Relaxed structures from a DFT study of Se on O's site in MoO3 (Pnma)

They can include metastable forms and reference structures, such as a clean host or a free molecule. Learned potentials proposed many of the starting structures, and made any amorphous part.

A periodic cell (Mo32O95Se, charge +5, atomic moments summing to 0.8 μB), relaxed in r2SCAN+rVV10 with forces of up to 0.30 eV/Å left:
128
Lattice="0 7.3568 -7.8071 0 -7.3568 -7.8071 -13.7642 0 0" pbc="T T T"
O -9.785 -0.463 -14.161
Mo -5.367 0.982 -13.961
O -1.258 -0.934 -13.793
O -3.713 0.91 -13.805
O -12.545 0.896 -13.734
O -7.608 0.946 -13.679
O -6.03 -0.933 -13.604
Mo -8.034 -0.909 -13.397
Mo -1.443 -0.938 -12.038
Mo -1.448 2.755 -12.039
O -3.095 -0.91 -11.87
O -3.099 2.734 -11.869
O -5.663 -2.74 -11.821
O -0.884 0.908 -11.773
O -5.64 0.952 -11.799
O -0.919 -2.77 -11.713
O -12.871 -0.928 -11.732
O -8.308 -0.859 -11.736
O -12.848 2.732 -11.734
O -10.664 -2.731 -11.584
O -10.695 0.866 -11.647
O -8.181 2.756 -11.627
Mo -12.322 -2.76 -11.39
Mo -12.339 0.899 -11.364
Mo -5.384 -2.701 -10.092
Mo -5.427 0.927 -10.067
Mo -5.34 4.535 -10.068
O -3.734 -2.65 -9.971
O -3.69 4.512 -9.957
O -1.224 -0.904 -9.851
O -3.779 0.918 -9.905
O -1.232 2.712 -9.854
O -1.314 -4.594 -9.759
O -5.876 -4.546 -9.766
O -7.835 -2.729 -9.802
O -6.014 -0.898 -9.805
O -7.822 0.907 -9.756
O -7.962 4.631 -9.753
O -12.534 -2.761 -9.664
O -5.998 2.776 -9.744
O -12.572 4.568 -9.669
O -9.993 -0.905 -9.569
O -12.486 0.901 -9.647
O -10.023 2.682 -9.581
Mo -8.214 -4.568 -9.453
O -9.883 -4.858 -9.417
Mo -8.345 -0.919 -9.373
Mo -8.375 2.697 -9.422
Mo -1.656 -4.454 -8.071
Mo -1.473 -0.886 -8.131
Mo -1.478 2.695 -8.133
Mo -1.634 6.279 -8.076
O -3.313 -4.437 -7.982
O -3.127 -0.885 -7.983
O -3.133 2.702 -7.977
O -3.291 6.292 -7.978
O -5.587 -6.461 -7.873
O -5.622 -2.676 -7.899
O -5.687 0.907 -7.891
O -5.617 4.623 -7.88
O -1.066 -6.442 -7.786
O -12.815 -4.631 -7.824
O -7.862 -4.554 -7.763
O -0.956 -2.737 -7.793
O -12.83 -0.923 -7.791
O -0.897 0.906 -7.794
O -12.842 2.729 -7.796
O -0.967 4.544 -7.796
O -12.869 6.425 -7.823
O -7.712 6.412 -7.798
Se -10.154 -6.771 -7.69
O -8.116 -0.928 -7.663
O -8.126 2.764 -7.705
O -10.667 4.607 -7.666
Mo -12.971 -6.442 -7.581
O -10.637 -2.775 -7.645
O -10.638 0.907 -7.596
Mo -12.294 -2.724 -7.5
Mo -12.327 4.536 -7.503
Mo -12.293 0.905 -7.446
Mo -5.392 -2.687 -6.174
Mo -5.419 0.911 -6.172
Mo -5.369 4.533 -6.15
O -9.829 -4.859 -5.958
O -1.267 -4.611 -5.989
O -3.744 -2.668 -5.993
O -3.768 0.911 -6.041
O -3.723 4.534 -5.996
O -5.919 -4.552 -5.863
O -1.238 -0.904 -5.934
O -1.24 2.722 -5.931
O -5.987 2.768 -5.867
O -7.925 4.649 -5.869
O -12.544 -2.776 -5.785
O -7.812 -2.74 -5.808
O -5.988 -0.897 -5.801
O -7.843 0.907 -5.812
O -12.559 4.576 -5.786
O -10.024 -0.936 -5.708
O -12.538 0.905 -5.723
O -10.027 2.725 -5.675
Mo -8.208 -4.584 -5.542
Mo -8.385 -0.92 -5.503
Mo -8.378 2.713 -5.537
Mo -1.451 -0.916 -4.214
Mo -1.452 2.737 -4.211
O -5.636 -2.775 -3.967
O -3.106 -0.9 -4.033
O -5.58 0.961 -3.985
O -3.109 2.736 -4.034
O -0.925 -2.775 -3.913
O -12.862 -0.926 -3.855
O -0.906 0.911 -3.846
O -12.843 2.734 -3.85
O -8.115 2.782 -3.82
O -10.664 -2.764 -3.731
O -8.247 -0.89 -3.739
O -10.674 0.871 -3.732
Mo -12.327 -2.786 -3.583
Mo -12.325 0.901 -3.568
Mo -5.356 0.988 -2.271
O -3.709 0.912 -2.065
O -5.979 -0.935 -2.02
O -1.305 -0.945 -1.96
O -7.618 0.955 -1.966
O -12.491 0.896 -1.78
Mo -7.974 -0.926 -1.676
O -9.834 -0.381 -1.284

A periodic cell (Mo64O191Se, charge +5, atomic moments summing to 0.8 μB), relaxed in r2SCAN+rVV10:
256
Lattice="0 0 -15.6142 13.7642 0 -7.8071 0 -14.7136 -7.8071" pbc="T T T"
Mo 12.294 -11.944 -27.644
O 10.642 -11.946 -27.462
O 8.186 -13.769 -27.393
O 12.841 -13.791 -27.373
O 12.835 -10.128 -27.358
Mo 8.422 -13.711 -25.681
Mo 8.395 -10.035 -25.679
O 10.05 -10.021 -25.552
O 10.074 -13.785 -25.507
O 12.522 -11.969 -25.474
O 12.542 -8.303 -25.461
O 6.155 -13.759 -25.37
O 7.907 -11.903 -25.371
Mo 5.554 -11.906 -25.075
Mo 12.311 -11.962 -23.743
Mo 12.31 -8.315 -23.737
Mo 12.264 -4.69 -23.722
O 10.655 -11.937 -23.561
O 10.655 -8.278 -23.573
O 10.608 -4.669 -23.577
O 8.217 -13.827 -23.482
O 8.156 -10.06 -23.501
O 8.085 -6.394 -23.503
O 12.849 -13.791 -23.418
O 5.899 -11.949 -23.373
O 12.858 -10.14 -23.422
O 12.846 -6.481 -23.412
O 12.765 -2.812 -23.408
Se 3.61 -14.147 -23.311
Mo 0.8 -13.786 -23.202
Mo 8.415 -13.722 -21.756
Mo 8.383 -10.032 -21.774
Mo 8.313 -6.393 -21.78
O 10.064 -13.792 -21.567
O 3.924 -12.177 -21.57
O 10.033 -10.037 -21.604
O 9.966 -6.409 -21.612
O 12.527 -4.624 -21.561
O 9.952 -2.78 -21.604
O 12.46 -0.906 -21.593
O 1.22 -13.803 -21.543
O 6.155 -13.768 -21.491
O 12.525 -11.967 -21.531
O 7.868 -11.914 -21.474
O 5.965 -10.101 -21.482
O 12.548 -8.307 -21.546
O 7.79 -8.237 -21.46
O 5.924 -6.405 -21.459
O 7.748 -4.567 -21.463
O 1.194 -10.132 -21.427
O 3.76 -8.259 -21.334
Mo 5.555 -11.92 -21.183
Mo 5.413 -8.243 -21.162
Mo 12.304 -11.955 -19.812
Mo 12.327 -8.284 -19.823
Mo 12.317 -4.617 -19.833
Mo 12.289 -0.926 -19.835
O 10.672 -8.258 -19.656
O 10.663 -4.632 -19.663
O 8.157 -13.787 -19.606
O 0.872 -11.98 -19.559
O 10.647 -11.941 -19.64
O 8.094 -10.101 -19.613
O 8.076 -6.403 -19.581
O 8.132 -2.777 -19.555
O 10.637 -0.919 -19.642
O 3.045 -13.833 -19.457
O 12.841 -13.789 -19.458
O 5.607 -11.962 -19.463
O 12.853 -10.127 -19.483
O 0.922 -8.295 -19.524
O 12.869 -6.44 -19.519
O 12.83 -2.748 -19.548
O 3.091 -10.192 -19.443
O 5.637 -8.275 -19.439
O 3.106 -6.454 -19.364
O 5.645 -4.579 -19.396
Mo 1.399 -13.797 -19.178
Mo 1.438 -10.139 -19.222
Mo 1.449 -6.456 -19.202
Mo 8.332 -13.783 -17.868
Mo 8.318 -10.108 -17.885
Mo 8.319 -6.455 -17.862
Mo 8.434 -2.829 -17.851
O 9.971 -10.067 -17.73
O 9.973 -6.444 -17.713
O 12.546 -4.575 -17.65
O 10.088 -2.824 -17.736
O 12.525 -0.903 -17.664
O 5.97 -13.804 -17.577
O 9.981 -13.792 -17.649
O 7.787 -11.954 -17.577
O 12.453 -11.955 -17.557
O 5.947 -10.141 -17.567
O 7.767 -8.277 -17.569
O 12.537 -8.246 -17.628
O 5.82 -2.714 -17.555
O 7.792 -0.93 -17.626
O 1.256 -13.793 -17.46
O 1.25 -10.159 -17.498
O 1.222 -6.463 -17.478
O 5.926 -6.454 -17.543
O 7.787 -4.582 -17.524
O 1.142 -2.753 -17.459
O 3.771 -11.993 -17.414
O 3.746 -8.333 -17.428
O 3.734 -4.665 -17.393
Mo 5.398 -8.326 -17.253
Mo 5.39 -4.67 -17.264
Mo 5.811 -0.918 -17.302
Mo 5.422 -11.974 -17.228
O 3.916 -0.383 -16.908
Mo 12.113 -11.794 -15.865
Mo 12.285 -8.19 -15.911
Mo 12.322 -4.56 -15.926
Mo 12.316 -0.907 -15.935
O 10.457 -11.793 -15.777
O 10.629 -8.204 -15.764
O 10.665 -4.584 -15.756
O 10.659 -0.93 -15.756
O 8.053 -13.815 -15.699
O 8.092 -10.111 -15.693
O 8.08 -6.44 -15.689
O 8.159 -2.7 -15.683
O 12.697 -13.79 -15.587
O 0.899 -11.972 -15.589
O 12.788 -10.069 -15.6
O 0.92 -8.314 -15.607
O 12.86 -6.395 -15.603
O 0.908 -4.634 -15.612
O 12.865 -2.733 -15.614
O 0.869 -0.922 -15.623
O 6.031 -0.928 -15.6
O 5.637 -11.979 -15.505
O 3.107 -10.157 -15.453
O 5.621 -8.303 -15.529
O 3.112 -6.491 -15.459
O 5.654 -4.557 -15.542
O 3.066 -2.74 -15.491
O 3.095 -13.786 -15.411
Mo 1.453 -10.144 -15.277
Mo 1.455 -6.491 -15.3
Mo 1.404 -2.83 -15.332
Mo 1.439 -13.79 -15.247
O 3.958 -0.467 -14.156
Mo 8.321 -13.796 -13.981
Mo 8.316 -10.118 -13.969
Mo 8.322 -6.465 -13.965
O 9.984 -13.798 -13.869
Mo 8.402 -2.815 -13.949
O 12.477 -11.968 -13.79
O 9.97 -10.083 -13.794
O 12.545 -8.255 -13.753
O 9.975 -6.444 -13.815
O 10.05 -2.796 -13.798
O 7.791 -11.961 -13.655
O 7.772 -8.274 -13.658
O 5.924 -6.443 -13.675
O 7.784 -4.576 -13.695
O 12.556 -4.569 -13.738
O 5.842 -2.698 -13.684
O 12.526 -0.902 -13.724
O 5.953 -13.801 -13.609
O 5.953 -10.126 -13.641
O 1.225 -6.459 -13.579
O 1.167 -2.747 -13.617
O 7.737 -0.928 -13.599
O 1.216 -13.792 -13.514
O 3.767 -11.961 -13.474
O 1.239 -10.148 -13.548
O 3.747 -8.321 -13.492
O 3.736 -4.633 -13.538
Mo 5.39 -4.65 -13.378
Mo 5.729 -0.902 -13.408
Mo 5.422 -11.956 -13.328
Mo 5.402 -8.302 -13.343
Mo 12.321 -8.256 -12.025
Mo 12.323 -4.588 -12.016
Mo 12.302 -0.91 -12.006
O 10.666 -8.232 -11.868
O 10.666 -4.607 -11.865
O 8.115 -10.084 -11.778
O 8.073 -6.394 -11.804
O 8.074 -2.754 -11.831
O 10.643 -0.922 -11.838
O 0.934 -8.283 -11.681
O 12.868 -6.433 -11.714
O 0.922 -4.579 -11.715
O 5.635 -4.563 -11.665
O 12.842 -2.746 -11.681
O 3.076 -2.646 -11.669
O 0.848 -0.897 -11.748
O 5.462 -0.856 -11.745
O 0.902 -11.975 -11.642
O 5.662 -11.956 -11.595
O 5.642 -8.26 -11.622
O 3.106 -6.425 -11.563
O 3.085 -13.823 -11.537
O 3.105 -10.155 -11.487
Mo 1.432 -13.795 -11.379
Mo 1.444 -10.109 -11.375
Mo 1.451 -6.42 -11.393
Mo 1.427 -2.732 -11.415
Mo 8.311 -6.399 -10.076
Mo 8.298 -2.751 -10.088
O 9.964 -6.408 -9.923
O 9.951 -2.79 -9.934
O 5.947 -10.088 -9.759
O 7.789 -8.233 -9.759
O 5.928 -6.394 -9.751
O 7.748 -4.565 -9.762
O 12.52 -4.631 -9.824
O 5.94 -2.711 -9.788
O 7.757 -0.912 -9.801
O 12.445 -0.919 -9.757
O 1.232 -6.41 -9.668
O 1.263 -2.715 -9.689
O 1.282 -13.801 -9.582
O 1.181 -10.125 -9.646
O 3.757 -8.234 -9.592
O 3.752 -4.538 -9.639
O 3.781 -0.881 -9.582
O 3.881 -12.162 -9.432
Mo 5.413 -8.222 -9.446
Mo 5.402 -4.553 -9.438
Mo 5.431 -0.902 -9.373
Mo 12.117 -1.075 -8.063
O 10.46 -1.068 -7.972
O 8.076 -2.724 -7.894
O 0.936 -11.97 -7.814
O 0.933 -8.242 -7.803
O 0.925 -4.559 -7.798
O 0.904 -0.9 -7.779
O 3.114 -10.097 -7.664
O 5.659 -8.255 -7.725
O 5.604 -4.528 -7.712
O 5.636 -0.911 -7.656
O 3.126 -6.372 -7.647
O 3.111 -2.724 -7.64
Mo 1.456 -10.042 -7.526
Mo 1.47 -6.383 -7.492
Mo 1.456 -2.73 -7.467
Mo 8.298 -2.742 -6.169
O 1.233 -6.415 -5.772
O 5.943 -2.719 -5.777
O 7.772 -0.908 -5.805
O 3.751 -4.551 -5.658
O 1.243 -2.726 -5.737
O 3.743 -0.904 -5.705
Mo 5.405 -4.575 -5.514
Mo 5.388 -0.902 -5.501
O 0.936 -4.59 -3.876
O 0.879 -0.899 -3.839
O 5.507 -0.867 -3.725
Mo 1.429 -2.76 -3.567
O 3.094 -2.678 -3.647

A periodic cell (Mo32O95Se, charge +5, atomic moments summing to 0.8 μB), relaxed in r2SCAN+rVV10 with forces of up to 0.21 eV/Å left:
128
Lattice="0 7.3568 -7.8071 0 -7.3568 -7.8071 -13.7642 0 0" pbc="T T T"
Mo -5.402 0.918 -13.96
O -9.807 -0.673 -13.861
O -1.275 -0.916 -13.797
O -3.747 0.919 -13.801
O -12.539 0.921 -13.735
O -5.976 -0.942 -13.645
O -7.634 0.917 -13.647
Mo -8.211 -0.911 -13.326
Mo -1.463 -0.923 -12.041
Mo -1.463 2.765 -12.038
O -3.113 -0.89 -11.872
O -3.113 2.731 -11.867
O -5.657 -2.749 -11.766
O -5.652 0.919 -11.781
O -0.895 0.921 -11.772
O -0.944 -2.752 -11.72
O -12.872 -0.909 -11.737
O -12.87 2.75 -11.733
O -8.271 -0.91 -11.609
O -10.707 0.916 -11.633
O -8.28 2.745 -11.615
O -10.681 -2.755 -11.538
Mo -12.343 -2.744 -11.395
Mo -12.352 0.919 -11.363
Mo -5.343 -2.674 -10.061
Mo -5.431 0.918 -10.056
Mo -5.348 4.511 -10.062
O -3.692 -2.651 -9.968
O -3.697 4.496 -9.968
O -1.25 -0.889 -9.85
O -3.782 0.918 -9.9
O -1.246 2.73 -9.852
O -5.985 -4.555 -9.782
O -1.32 -4.584 -9.763
O -7.979 -2.78 -9.763
O -6.015 -0.921 -9.766
O -6.014 2.756 -9.762
O -7.966 4.613 -9.767
O -12.592 -2.746 -9.674
O -7.848 0.919 -9.749
O -12.591 4.591 -9.674
O -12.508 0.918 -9.645
Mo -8.022 -4.565 -9.468
O -10.063 -0.845 -9.53
O -10.062 2.691 -9.532
Mo -8.412 -0.87 -9.405
Mo -8.411 2.708 -9.404
O -9.88 -5.141 -9.235
Se -10.197 -6.443 -8.128
Mo -1.657 -4.448 -8.073
Mo -1.494 -0.872 -8.129
Mo -1.494 2.714 -8.132
Mo -1.658 6.291 -8.073
O -3.315 -4.439 -7.986
O -3.149 -0.881 -7.972
O -3.149 2.721 -7.978
O -3.316 6.28 -7.983
O -5.613 -6.441 -7.885
O -5.643 -2.732 -7.903
O -5.704 0.916 -7.895
O -5.645 4.572 -7.902
O -1.077 -6.435 -7.779
O -12.845 -4.613 -7.834
O -7.827 -4.559 -7.78
O -0.971 -2.723 -7.793
O -12.851 -0.909 -7.796
O -0.919 0.922 -7.796
O -12.853 2.749 -7.798
O -0.972 4.565 -7.796
O -7.832 6.392 -7.78
O -12.843 6.455 -7.833
O -10.664 -2.789 -7.695
O -8.125 -0.924 -7.7
O -8.127 2.761 -7.699
O -10.665 4.623 -7.692
Mo -12.975 -6.437 -7.571
O -10.658 0.922 -7.579
Mo -12.319 -2.715 -7.51
Mo -12.315 0.92 -7.456
Mo -12.32 4.554 -7.511
Mo -5.433 -2.717 -6.163
Mo -5.445 0.918 -6.175
Mo -5.431 4.553 -6.163
O -9.806 -4.858 -6.069
O -1.276 -4.596 -5.987
O -3.785 -2.704 -5.976
O -3.793 0.921 -6.032
O -3.784 4.54 -5.979
O -1.261 -0.894 -5.933
O -1.266 2.739 -5.934
O -5.979 -4.579 -5.841
O -12.543 -2.761 -5.791
O -7.818 -2.756 -5.812
O -6.005 -0.91 -5.823
O -7.854 0.919 -5.807
O -6.006 2.746 -5.824
O -12.546 4.602 -5.793
O -7.817 4.592 -5.81
O -10.016 -0.942 -5.721
O -12.579 0.92 -5.733
O -10.017 2.779 -5.714
Mo -8.212 -4.611 -5.524
Mo -8.375 -0.917 -5.51
Mo -8.374 2.754 -5.508
Mo -1.476 -0.908 -4.215
Mo -1.475 2.752 -4.215
O -5.661 -2.774 -3.96
O -3.131 -0.896 -4.032
O -5.593 0.919 -3.956
O -3.13 2.739 -4.026
O -0.944 -2.761 -3.913
O -12.876 -0.913 -3.87
O -0.929 0.922 -3.856
O -12.878 2.755 -3.871
O -10.707 0.92 -3.758
O -10.68 -2.758 -3.73
O -8.235 -0.897 -3.749
O -8.23 2.73 -3.748
Mo -12.342 -2.771 -3.588
Mo -12.363 0.92 -3.604
Mo -5.367 0.92 -2.248
O -3.72 0.917 -2.055
O -5.988 -0.964 -1.978
O -1.323 -0.926 -1.957
O -7.603 0.916 -1.942
O -12.539 0.92 -1.815
Mo -8.021 -0.956 -1.662
O -9.881 -0.384 -1.431

A periodic cell (Mo64O191Se, charge +5, atomic moments summing to 0.8 μB), relaxed in r2SCAN+rVV10:
256
Lattice="0 0 -15.6142 13.7642 0 -7.8071 0 -14.7136 -7.8071" pbc="T T T"
Mo 12.306 -11.944 -27.642
O 8.197 -13.793 -27.371
O 12.851 -13.793 -27.375
O 10.654 -11.952 -27.449
O 12.846 -10.126 -27.36
Mo 8.441 -13.794 -25.664
Mo 8.465 -9.998 -25.648
O 10.12 -10.014 -25.56
O 10.094 -13.793 -25.51
O 12.541 -11.968 -25.472
O 12.553 -8.299 -25.46
O 6.213 -13.794 -25.363
O 7.821 -11.907 -25.403
Mo 5.803 -11.906 -25.11
Se 3.607 -13.791 -23.821
Mo 12.317 -11.961 -23.744
Mo 12.327 -8.309 -23.735
Mo 12.29 -4.68 -23.721
O 10.657 -11.932 -23.581
O 10.67 -8.282 -23.565
O 10.634 -4.662 -23.569
O 8.23 -13.793 -23.514
O 8.162 -10.119 -23.528
O 8.092 -6.41 -23.504
O 12.844 -13.794 -23.424
O 5.94 -11.937 -23.408
O 12.869 -10.138 -23.423
O 12.867 -6.475 -23.415
O 12.797 -2.799 -23.409
Mo 0.83 -13.793 -23.192
Mo 8.41 -13.794 -21.77
Mo 8.367 -10.082 -21.78
Mo 8.322 -6.415 -21.778
Mo 8.31 -2.752 -21.766
O 3.962 -12.184 -21.654
O 10.06 -13.792 -21.571
O 10.016 -10.084 -21.601
O 9.975 -6.424 -21.617
O 12.556 -4.618 -21.564
O 9.965 -2.784 -21.586
O 12.484 -0.905 -21.594
O 1.26 -13.793 -21.545
O 6.162 -13.793 -21.482
O 12.514 -11.964 -21.538
O 7.831 -11.946 -21.472
O 5.99 -10.134 -21.48
O 7.798 -8.274 -21.489
O 12.566 -8.302 -21.548
O 5.939 -6.436 -21.462
O 7.766 -4.589 -21.452
O 1.224 -10.133 -21.436
O 3.783 -8.3 -21.35
Mo 5.57 -11.968 -21.157
Mo 5.435 -8.282 -21.159
Mo 12.298 -11.955 -19.818
Mo 12.332 -8.284 -19.826
Mo 12.336 -4.619 -19.836
Mo 12.306 -0.929 -19.835
O 10.676 -8.263 -19.674
O 10.68 -4.651 -19.676
O 8.174 -13.794 -19.599
O 0.873 -11.98 -19.56
O 10.643 -11.946 -19.638
O 8.1 -10.12 -19.618
O 8.089 -6.457 -19.589
O 12.845 -2.748 -19.553
O 10.654 -0.921 -19.642
O 12.834 -13.794 -19.475
O 12.848 -10.124 -19.49
O 0.935 -8.299 -19.527
O 12.888 -6.441 -19.52
O 8.135 -2.786 -19.542
O 3.06 -13.793 -19.435
O 5.543 -11.983 -19.442
O 3.101 -10.212 -19.446
O 5.642 -8.306 -19.437
O 3.121 -6.473 -19.378
O 5.667 -4.602 -19.4
Mo 1.415 -13.793 -19.178
Mo 1.45 -10.142 -19.225
Mo 1.465 -6.459 -19.205
Mo 8.345 -13.794 -17.868
Mo 8.32 -10.133 -17.889
Mo 8.338 -6.496 -17.867
Mo 8.463 -2.875 -17.842
O 10.118 -2.86 -17.755
O 9.973 -10.09 -17.725
O 9.992 -6.48 -17.723
O 12.553 -4.576 -17.652
O 12.541 -0.906 -17.665
O 5.971 -13.794 -17.556
O 9.994 -13.792 -17.638
O 7.783 -11.963 -17.577
O 12.456 -11.96 -17.563
O 5.95 -10.159 -17.564
O 7.767 -8.307 -17.559
O 12.539 -8.248 -17.632
O 5.937 -6.489 -17.551
O 5.848 -2.743 -17.562
O 7.82 -0.966 -17.596
O 1.255 -13.793 -17.459
O 1.264 -10.158 -17.5
O 1.246 -6.463 -17.479
O 7.809 -4.627 -17.546
O 1.152 -2.743 -17.463
O 3.763 -12.002 -17.368
O 3.751 -8.346 -17.424
O 3.748 -4.691 -17.4
Mo 5.404 -4.707 -17.269
Mo 5.801 -0.967 -17.301
Mo 5.416 -11.98 -17.204
Mo 5.402 -8.345 -17.238
O 3.911 -0.386 -17.098
Mo 12.132 -11.801 -15.869
Mo 12.291 -8.194 -15.914
Mo 12.326 -4.565 -15.928
Mo 12.316 -0.913 -15.937
O 10.478 -11.8 -15.769
O 10.635 -8.212 -15.762
O 10.669 -4.595 -15.759
O 10.657 -0.941 -15.775
O 8.058 -13.793 -15.689
O 8.093 -10.135 -15.68
O 8.091 -6.465 -15.696
O 8.161 -2.754 -15.722
O 12.724 -13.793 -15.577
O 0.906 -11.97 -15.591
O 12.798 -10.074 -15.602
O 0.932 -8.31 -15.61
O 12.868 -6.399 -15.607
O 0.943 -4.627 -15.617
O 5.672 -4.593 -15.557
O 12.867 -2.736 -15.616
O 0.942 -0.903 -15.633
O 5.939 -0.936 -15.6
O 5.651 -11.97 -15.479
O 3.115 -10.147 -15.452
O 5.62 -8.326 -15.513
O 3.113 -2.746 -15.522
O 3.096 -13.793 -15.403
O 3.135 -6.495 -15.45
Mo 1.439 -13.793 -15.266
Mo 1.46 -10.139 -15.28
Mo 1.477 -6.485 -15.302
Mo 1.458 -2.825 -15.343
Mo 8.321 -13.794 -13.976
Mo 8.308 -10.122 -13.958
Mo 8.321 -6.459 -13.97
Mo 8.367 -2.792 -13.973
O 9.985 -13.794 -13.856
O 12.485 -11.969 -13.787
O 9.963 -10.089 -13.776
O 12.555 -8.256 -13.757
O 9.974 -6.453 -13.809
O 10.016 -2.791 -13.797
O 3.962 -0.688 -13.844
O 5.936 -6.438 -13.654
O 7.798 -4.6 -13.682
O 12.564 -4.573 -13.741
O 5.991 -2.739 -13.672
O 7.832 -0.927 -13.666
O 12.515 -0.911 -13.731
O 5.949 -13.794 -13.6
O 7.782 -11.966 -13.61
O 5.954 -10.137 -13.594
O 7.763 -8.286 -13.644
O 1.238 -6.455 -13.582
O 1.223 -2.739 -13.627
O 1.192 -13.794 -13.533
O 3.759 -11.956 -13.509
O 1.251 -10.143 -13.549
O 3.768 -8.309 -13.468
O 3.783 -4.568 -13.542
Mo 5.434 -4.59 -13.352
Mo 5.406 -11.957 -13.326
Mo 5.423 -8.273 -13.325
Mo 5.57 -0.904 -13.349
Mo 12.335 -8.255 -12.029
Mo 12.33 -4.591 -12.019
Mo 12.298 -0.919 -12.011
O 10.68 -8.224 -11.867
O 10.674 -4.612 -11.868
O 8.089 -6.417 -11.781
O 8.1 -2.753 -11.812
O 0.872 -0.892 -11.751
O 10.643 -0.929 -11.832
O 0.881 -11.969 -11.667
O 8.136 -10.088 -11.734
O 0.957 -8.283 -11.685
O 12.886 -6.433 -11.713
O 0.936 -4.574 -11.721
O 12.847 -2.75 -11.682
O 3.064 -13.796 -11.574
O 5.556 -11.99 -11.554
O 5.665 -8.273 -11.593
O 3.121 -6.402 -11.573
O 5.641 -4.568 -11.629
O 3.1 -2.66 -11.633
O 5.544 -0.89 -11.634
O 3.107 -10.196 -11.454
Mo 1.406 -13.794 -11.425
Mo 1.442 -10.111 -11.38
Mo 1.466 -6.414 -11.398
Mo 1.449 -2.73 -11.415
Mo 8.338 -6.378 -10.06
Mo 8.321 -2.741 -10.083
O 9.992 -6.395 -9.915
O 9.974 -2.786 -9.919
O 5.846 -10.129 -9.755
O 7.768 -4.566 -9.751
O 12.538 -4.625 -9.825
O 5.95 -2.715 -9.757
O 7.785 -0.911 -9.77
O 12.457 -0.913 -9.757
O 1.153 -10.13 -9.657
O 7.81 -8.247 -9.739
O 1.248 -6.409 -9.673
O 5.938 -6.384 -9.744
O 1.262 -2.717 -9.691
O 1.246 -13.793 -9.629
O 3.747 -8.179 -9.59
O 3.751 -4.527 -9.617
O 3.764 -0.87 -9.558
Mo 5.403 -8.166 -9.462
Mo 5.403 -4.528 -9.431
Mo 5.417 -0.893 -9.396
O 3.911 -12.484 -9.291
Mo 12.132 -1.072 -8.062
O 10.478 -1.071 -7.965
O 8.094 -2.739 -7.873
O 0.942 -11.969 -7.826
O 0.944 -8.245 -7.811
O 0.931 -4.562 -7.802
O 0.906 -0.903 -7.784
O 3.114 -10.124 -7.717
O 5.673 -8.281 -7.75
O 5.619 -4.548 -7.705
O 5.654 -0.904 -7.671
O 3.135 -6.374 -7.641
O 3.115 -2.728 -7.642
Mo 1.458 -10.046 -7.538
Mo 1.477 -6.386 -7.494
Mo 1.46 -2.734 -7.472
O 1.237 -6.418 -5.774
O 5.955 -2.737 -5.787
O 7.782 -0.908 -5.803
O 3.769 -4.568 -5.658
O 1.25 -2.73 -5.741
O 3.76 -0.923 -5.704
Mo 5.424 -4.6 -5.518
Mo 5.407 -0.918 -5.518
O 0.956 -4.59 -3.877
O 0.88 -0.904 -3.859
O 5.556 -0.884 -3.746
Mo 1.441 -2.762 -3.571
O 3.105 -2.677 -3.646
